Computed values

SCAN+rVV10 run on Co3 Zn1 (P4/mmm, No. 123) finished: volume = 11.2 Å³/atom
MS2 run on Al5 Ta3 (Cmmm, No. 65) finished: volume = 16.0 Å³/atom
PBEsol run on Ga1 Ru1 Sr2 (R3m, No. 160), external pressure of 1.5 GPa finished: volume = 29.9 Å³/atom
HSE12 run on Pd1 Si2 Zr2 (C2/m, No. 12) finished: volume = 16.8 Å³/atom
LDA run on Hf1 Se8 Sn2 Zr1 (I-4m2, No. 119) finished: volume = 26.5 Å³/atom
r2SCAN run on Co1 Ni1 Ru1 W1 (Pmmm, No. 47), (001)-plane biaxial strain: +3% finished: volume = 12.9 Å³/atom
PBEsol run on Br1 Cl3 I2 Rb2 (R3m, No. 160) finished: volume = 33.6 Å³/atom
PBEsol run on Cd2 Pb1 S2 Se1 (Cm, No. 8) finished: volume = 28.6 Å³/atom
PET-MAD-S 1.6 (machine-learned potential) run on LiSn (P2/m) finished: volume = 20.6 Å³/atom; vs lab value: volume 20.53 Å³/atom (diffraction)
PET-OMAD-S+D3(BJ) (machine-learned potential) run on Rb4HgSb2 (R-3m) finished: volume = 44.3 Å³/atom
r2SCAN run on W3NbMo2Ru3Ni3 (P-1) finished: volume = 14.0 Å³/atom
GAM run on tetragonal silicon disulfide finished: volume = 22.9 Å³/atom; vs lab value: volume 21.34 Å³/atom (diffraction)
HISS run on α-cristobalite germanium dioxide, under uniaxial strain of +1.5% in the [100] direction finished: volume = 15.9 Å³/atom; vs lab value: unstrained GeO2 (P42/mnm): volume 9.20 Å³/atom (diffraction)
AM05 run on Sc2SiTe (R-3m), -1% biaxial strain in the (10-10) plane finished: volume = 22.1 Å³/atom
r²SCAN+rVV10 run on Mo2 Re1 Se2 Te4 (P-6m2, No. 187) finished: volume = 24.9 Å³/atom
PBEsol run on SiGe7 (P-4m2), -3% uniaxial strain along [110] finished: volume = 22.2 Å³/atom
HSE06 run on Hf1 Sc1 Zr2 (P4/mmm, No. 123) finished: volume = 23.4 Å³/atom
PBEsol run on Ca1 Cu2 Ge1 Se4 (I-42m, No. 121) finished: volume = 23.5 Å³/atom
HSE06 run on Ag1 Pd2 W1 (P4/mmm, No. 123), (001)-plane biaxial strain: +1.5% finished: volume = 15.8 Å³/atom
r2SCAN run on Al1 V1 (Cmmm, No. 65) finished: volume = 14.0 Å³/atom
PBEsol run on Cd1 Mg1 S2 (P4/mmm, No. 123) finished: volume = 18.8 Å³/atom
MACE-MPA-0 (machine-learned potential) run on Mg1 S1 Se1 Zn1 (R3m, No. 160), external pressure of 1 GPa finished: volume = 23.2 Å³/atom
OFR2 run on NiAu4Ag (P4/mmm) finished: volume = 15.9 Å³/atom
r2SCAN run on La1 Pt2 Zn2 (P4/mmm, No. 123) finished: volume = 19.6 Å³/atom
PBEsol run on Gd1 S2 Tl1 (R-3m, No. 166) finished: volume = 25.6 Å³/atom
PBEsol run on Cd1 Hg4 Se3 Te2 (Imm2, No. 44), (001)-plane biaxial strain: +0.8% finished: volume = 31.1 Å³/atom
r²SCAN+D3(BJ) run on Al2 Mg2 Se3 Te2 (P-3m1, No. 164) finished: volume = 25.9 Å³/atom
r2SCAN run on C4 Nb2 V1 W1 (Pmm2, No. 25) finished: volume = 10.7 Å³/atom
HSE06 run on monoclinic gadolinium oxide finished: volume = 14.5 Å³/atom; vs lab value: Gd2O3 (Ia-3): volume 15.70 Å³/atom (diffraction)
LDA run on FeCr2S4 (C2/m), at 6 GPa finished: volume = 12.2 Å³/atom; vs lab value: FeCr2S4 (Fd-3m) at ambient pressure: volume 17.85 Å³/atom (diffraction)
TM run on Be3 Cd1 Se1 Te3 (R3m, No. 160) finished: volume = 23.4 Å³/atom
PBEsol run on Al1 Ga1 Po1 S4 (I-4, No. 82) finished: volume = 23.3 Å³/atom